HSE06 hybrid DFT predicts that rock-salt YbS (Fm-3m) has a calculated band gap Eg of 0.63 eV. In the lab, YbS (Fm-3m) shows a band gap of 1.3 eV.